DFT results

We ran HSE on NaInSi2O6 in C2/c and found that its calculated Eg (direct) is 5.70 eV, its calculated band gap in the presence of spin-orbit coupling is 5.58 eV, its density ρ is 4.11 g/cc and its ΔE vs. competing phases is -13 meV atom⁻¹. In experiments on NaInSi2O6 (C2/c), the density is 4.13 g/cm³ (pyroxene, calculated from X-ray cell).
When Sc₂SnTe₄ in C2/m is calculated with HSE, the HSE06 birefringence at 193 nm is 0.328 and the HSE06 refractive index at 193 nm is 1.37.
When CaLaMgSbO₆ in P2₁ is calculated with r²SCANh, the enthalpy of formation is -2.88 eV atom⁻¹.
We ran r²SCAN+rVV10 on Bi4CdSe7 in P-3m1 and found that its enthalpy of formation is -0.48 eV atom⁻¹.
When Mg3Rh4Al in Im-3m is calculated with r²SCAN, the bulk modulus B0 is 150 GPa.
We ran r²SCAN on Zr₃S in Cmcm and found that its intermediate principal plasma energy normalized to the largest is 0.98, its solar absorption efficiency of a flat surface is 42 %, its light transmittance τv of a layer of thickness 10 nm under daylight illumination is 21 %, its quasi-static Q_LSPR (−ε1/ε2) at 633 nm is 0.00, its R at 633 nm is 56 % and its ΔR between polarizations at 633 nm is 12 points.
When Sc₅Co₄Ag in P4/mmm is calculated with r²SCAN, the largest local moment is 1.26 μ_B, the saturation magnetization is 0.00 T, the absolute value of the spin polarization at EF is 0.00 % and the energetic preference for ferromagnetism over the lowest-lying alternative ordering is -12 meV per magnetic atom.
When Gd₃InO₆ in Ia3̄ (gap: HSE06, wavelength: 589, thickness: 500) is calculated with r²SCAN with independent particles and HSE06's gap, at long wavelengths, the static refractive index in the independent-particle approximation is 1.973 and the Δn(ω→0) in the IPA is 0.000.
We ran r²SCAN+U on Cu4MnTe4 in I-42m and found that its enthalpy of formation is -0.16 eV atom⁻¹.
We ran phonons alone in r²SCAN, at 300 K on LuHf₅Si₄ in Amm2 and found that its electron MFP at room temperature from r²SCAN is 3.6 nm.
We ran r²SCAN, from the optical spectrum on CaZn₂ in P6₃/mmc and found that its intraband plasma energy ħω_p is 4.66 eV.
When Mn5Co3 in Cmmm is calculated with r²SCAN+rVV10, the enthalpy of formation is -0.17 eV atom⁻¹.
We ran HSE on La2CoMnO6 in C2/m and found that its calculated Eg (direct) is 2.89 eV.
When Hf₂CoCuGe₂ in P3m1 is calculated with r²SCAN, the ⟨σ_abs⟩/V over the 400–700 nm band for a small sphere in H₂O is 9.6 μm² per μm³.
We ran r²SCAN+rVV10 on wurtz-kesterite Li₂ZnSnS₄ and found that its net spin moment is 0.00 μ_B/atom.
When holmium oxyfluoride (HoOF) in R3̄m is calculated with r²SCAN, the lattice thermal conductivity along the a axis at room temperature from the Boltzmann transport equation with r2SCAN is 7.50 W/m·K, the κL along b at room temperature (r2SCAN, phonon BTE) is 7.50 W/m·K, the r2SCAN BTE lattice thermal conductivity along c at room temperature is 5.12 W/m·K, the mean free path above which phonons carry half of the heat at room temperature (Boltzmann transport, r²SCAN) is 22.2 nm, the Tr(κL)/3 of the isotopically pure material at room temperature (BTE, r2SCAN functional) is 6.71 W/m·K and the proportion of heat-carrying phonon scattering due to four-phonon interactions in an r2SCAN BTE calculation at room temperature is 5.0 %.
When RbSn2Sb2 in R-3m is calculated with r²SCAN+rVV10, the bandwidth of hyperbolic dispersion is 0.01 eV, the CIE 1976 a,b chroma is 10, the L* value is 70, the color coordinate a* is 4, the CIE b* is -9 and the lowest plasma energy Ep over electric-field directions is 1.40 eV.
We ran r²SCAN on ScSbS₃ in Pnma and found that its ion-clamped dielectric constant (r²SCAN) is 8.05.
When Na₂HgGeTe₄ in I4̄2m is calculated with HSE, the mean atomic volume is 30.4 Å³/atom.
We ran r²SCAN on GdNiAl2 in Cmcm and found that its net spin moment is 1.84 μ_B/atom.
When chalcopyrite copper aluminum telluride (temperature: 300, mass of: Cu, mass: 27.0) is calculated with Boltzmann equation in r²SCAN, with Cu's mass set to 27, the directionally averaged κL at room temperature from the r2SCAN phonon BTE with one element's mass altered is 25.77 W/m·K, the largest principal value of the r2SCAN BTE lattice thermal conductivity tensor at room temperature with the mass of one element artificially altered is 26.15 W/m·K, the r2SCAN BTE phonon thermal conductivity κph in the direction of poorest heat conduction at room temperature, with one element assigned a different mass is 25.00 W/m·K, the r2SCAN-BTE phonon thermal conductivity anisotropy factor (highest/lowest direction) at room temperature after changing the atomic mass of one element is 1.05, the orientationally averaged lattice thermal conductivity κl at room temperature with monoisotopic elements and mass substitution on one species (Peierls–Boltzmann equation, r2SCAN) is 27.03 W/m·K and the mean fractional linewidth ⟨Γ/ω⟩ at room temperature from the phonon BTE (r2SCAN, one element assigned a different mass) is 1.39 %.
We ran GGA-PBEsol on MAX-phase chromium aluminum carbide and found that its mean atomic volume is 10.8 Å³/atom.
We ran Meep, on r²SCAN with the gap of HSE06 on dolomite-type barium titanium borate in R3̄ and found that its wire grid polariser extinction ratio (ER) at 193 nm is 14.6 dB and its wire-grid pass-axis transmission (193 nm) is 35 %.
We ran Meep, on r²SCAN on CaCdSn in P6̄2m and found that its WGP extinction ratio at 193 nm is 7.9 dB and its transmittance of the wire-grid polariser at a wavelength of 193 nm is 24 %.
When BaScPd₂ in Pmmn is calculated with r²SCAN+rVV10, the bulk modulus B0 is 46 GPa.
We ran r²SCANh on Bi2SiO5 in Cmc21 and found that its net spin moment is 0.00 μ_B/atom.
When ZrCu₂Cd in Fm3̄m is calculated with r²SCAN, the bulk modulus B0 is 127 GPa.
We ran BSE on r²SCAN on zinc orthophosphate (Zn₃(PO₄)₂) in C2/c and found that its P K-edge linear dichroism is 0.33 Mb and its redshift of the first phosphorus K-edge peak from the conduction band onset by the Bethe-Salpeter equation is -0.7 eV.
When thorium oxyselenide (ThOSe) in P4/nmm is calculated with HSE06+D3, the mean atomic volume is 18.3 Å³/atom. Experiment gives it a volume of 18.88 Å³/atom (100 K, diffraction).
We ran HSE on CdAsP in Pna2₁ and found that its calculated Eg (direct) is 2.20 eV.
We ran r²SCAN on the (112) surface of Ta4GaSi in I422 and found that its vacuum work function is 4.05 eV.
We ran r²SCAN on the (210) surface of Ca3CdTe4 in P-43m and found that its γ_surf is 0.43 J m-2.